Calculated properties

Cs2BaSnBr2Cl4 [I4/mmm] | rev-vdW-DF2 | volume 41.4 Å^3/atom
CdF2 [P42/mnm], +1.2% biaxial strain in the (001) plane | DFT (PBEsol) | theoretical direct gap Eg,dir 2.768 eV; vs experimental value: unstrained CdF2 (Fm-3m): smallest direct gap 8.4 eV
ScInN2 [#31], +2.4% axial strain along [001] at fixed cross-section | r2SCAN+D3(BJ) | lowest ω_opt(Γ) (< 0 if imaginary) 97.62 1/cm | orientationally averaged electronic relative permittivity εr,∞ 6.399 | long-wavelength refractive index n∞ averaged over polarisation directions 2.530
Sr3HfSn2O9 [P4/mmm] | DFT (r2SCAN) | hole effective mass (harmonic mean over directions) 1.692 m₀
PbSn [#123] | r2SCAN+D3(BJ) | volume 30.2 Å^3/atom
GeSe2O6 [#14], using the TiSe2O6 cell parameters | DFT (PBE) | average distance from each atom to its closest neighbor 1.762 Å | mean Ge-site bond distance (CN = 6) 1.954 Å
Ru2IrCo [P3m1], +2% biaxial strain in the (0001) plane, other dimensions held | DFT (r2SCAN) | net magnetization 0.53 μ_B/atom
Pb6C5Ge [#157] | PBE+D3(BJ) | volume 20.3 Å^3/atom
anhydrous lithium hydroxide [#160], uniaxial strain ε = -4.5% along [0001] | DFT (PBE) | strain energy per atom 4.744 meV/atom | uniaxial stress (tension positive) -4.276 GPa
Zr10Sn7 [#162] | DFT (PBE) | electronic DOS in a window of about ±0.4 eV centered on the Fermi energy 0.656 states/eV per atom
CuNiRh2F12 [P-1] | DFT (r2SCAN) | maximum local spin moment 1.799 μB
SiGe5N8 [#6], +1.5% (001) biaxial strain, out-of-plane dimension fixed | DFT (LDA) | half-trace of the in-plane stress tensor (compression negative) 7.066 GPa
RuRhCo2 [#8] | DFT (PBEsol) | theoretical energy band gap 0.00 eV
Fe4TeSO12 [Cmmm] | DFT (r2SCAN) | net magnetization 0.77 μ_B/atom
β-Ge3N4 [P63/m] | MS2 | volume 12.7 Å^3/atom
SnTi3S8 [#81] | r2SCANh | theoretical direct gap Eg,dir 2.347 eV